DFT-r2SCAN predicts that Ga₇P₂As₃Sb₂ (No. 8) has a volume of 23.6 Å3/atom.
DFT-PBEsol predicts that UPd₂Si₂ (No. 139) has a volume of 16.4 Å3/atom. Measurements on it find a volume of 17.67 Å³/atom (diffraction).
PET-OMat-S (machine-learned potential) predicts that Nb4Ru2Mo3 (P-3m1) has a volume of 16.4 Å3/atom.
SevenNet-l3i5 (machine-learned potential) gives TaNb2Ni2Al7 (Cm) (at 4 GPa) a volume of 14.6 Å3/atom.
DFT-PBEsol gives FePt6Ni (P4/mmm) (+2% biaxial strain in the (001) plane) a volume of 14.3 Å3/atom.
DFT-PBEsol predicts that Mo3Ni5 (Pmm2) has a volume of 12.2 Å3/atom.
DFT-r2SCAN gives MoAlO2 (R-3m) (at 4 GPa) a volume of 10.8 Å3/atom.
DFT-PBEsol gives Fe5Co3PtNi (P4mm) a volume of 11.5 Å3/atom.
r²SCAN+D3(BJ) predicts that C₁₈H₁₈Cl₂N₂O₂ (No. 2) (biaxial ε∥ = -3%, (010) plane) has a volume of 9.4 Å3/atom. As measured, unstrained C18H18Cl2N2O2 (P-1) has a volume of 10.47 Å³/atom (295 K, diffraction).
DFT-PBEsol predicts that Cu₆Sn (No. 166) (biaxial ε∥ = +2.25%, (101̄0) plane) has a volume of 13.0 Å3/atom.
r²SCAN+D3(BJ)-ATM predicts that C₁₃H₁₀N₄O₅ (No. 5) (biaxial ε∥ = -3%, (010) plane) has a volume of 9.3 Å3/atom. As measured, unstrained C13H10N4O5 (C2) has a volume of 9.89 Å³/atom (120 K, diffraction).
DFT-r2SCAN predicts that ordered Ge₀.₅Sn₀.₅O₂ (No. 5) (under an applied pressure of 5 GPa) has a volume of 13.8 Å3/atom.
DFT-HSE06 gives TaV₇ (No. 139) a volume of 13.7 Å3/atom.
CHGNet 0.3.0 (machine-learned potential) predicts that WC-type niobium mononitride has a volume of 11.1 Å3/atom. In the lab, NbN (P-6m2) shows a volume of 10.44 Å³/atom (diffraction).
DFT-PBEsol gives Ba₃TaS₆ (No. 12) a volume of 27.3 Å3/atom.
DFT-PBEsol predicts that Sr₂ZnSb₂ (No. 36) has a volume of 31.2 Å3/atom.